Simulation summary

- CsEuS2 (R-3m): DFT-r2SCAN mean atomic volume 31.0 Å³/atom
- Cu4ZnCdSi2S4Se4 (P1): SCAN+rVV10 (remark: doubtful: it includes the strain energy of another functional's geometry) E_mix (ref. Cu2ZnSiS2Se2 and Cu2CdSiS2Se2, both C2) 5.406 meV per atom
- Na4NiPdCr2F14 (C2/m): DFT-PBEsol maximum local spin moment 2.762 μB
- SnGeIn4Se8 (R3m), neutral missing selenium atom (VSe) (next to 3 In and 1 Sn), 28-atom simulation cell: DFT-r2SCAN density of states within about 0.4 eV of the Fermi energy 0.071 states/eV per atom
- D019 MoCo3: WC (remark: doubtful: it includes the strain energy of another functional's geometry) formation energy from the elements -0.10 eV/atom; vs expt.: formation enthalpy -21.2 kJ/mol, or -0.05493 eV/atom (298 K, solid-electrolyte emf data)
- NaCd2InS4 (Cm): DFT-PBEsol a-axis lattice constant 15.18 angstrom, length of lattice vector b 4.118 angstrom, lattice parameter c 7.349 angstrom, density 3.995 g/cm3, average nearest-neighbor distance ⟨dNN⟩ 2.488 angstrom, conventional unit-cell parameter β 117.4 °
- Ta6RhPt5 (Immm), (001) surface, 17.8 Å film: r2SCAN+SOC density of states within about 0.2 eV of the Fermi energy 0.675 states/eV per atom
- ZrNbV4 (F-43m): mBEEF density of states within about 0.4 eV of the Fermi energy 1.470 states/eV per atom